tetragonal Hf₂SnBaO₆ in P4/mmm | rev-vdW-DF2 | calculated E_g^dir 2.997 eV
trigonal Sn₂GeSeTe₂ in P-3m1 | HSE03 | calculated E_g^dir 0.223 eV
GeSe, 2D sheet | optB86b-vdW | calculated E_g^dir 1.076 eV
orthorhombic CuAgSe in Cmcm, applied [001]–[100] shear of +1.8% | PBEsol0 | calculated E_g^dir 1.303 eV
wurtzite GaAs | PBEsol+D3 | calculated E_g^dir 0.497 eV [observed: GaAs (cubic, F-43m): band gap = 1.4 eV (298 K)]
Mo₂SSe₃, 2D sheet | LDA | calculated E_g^dir 1.619 eV
Sc2GaN3 in P-3m1, on the lattice of Sc2InN3 | GW (G₀W₀@PBE) | calculated E_g^dir 2.857 eV
cubic HfO₂ in Fm-3m, at 6 GPa | r2SCAN | calculated E_g^dir 4.360 eV [observed: HfO2 (monoclinic, P21/c) at ambient pressure: smallest direct gap = 5.61 eV (powder, 300 K, diffuse reflectance)]
wurtzite MgSe in P63mc | HSE06+D3(BJ) | calculated E_g^dir 3.650 eV [observed: MgSe (zinc blende, F-43m): band gap = 4.05 eV (300 K)]
trigonal ZrHf₂O₆ in P-3m1, at 10 GPa | PBEsol | calculated E_g^dir 3.744 eV
SnGeSb₄Te₈, 2D sheet, uniaxially strained by +2% along a shortest lattice vector, transverse dimensions unchanged | HSE03 | calculated E_g^dir 0.965 eV
rhombohedral AlCl₃ in R-3c | GW (G₀W₀@PBE) | calculated E_g^dir 5.405 eV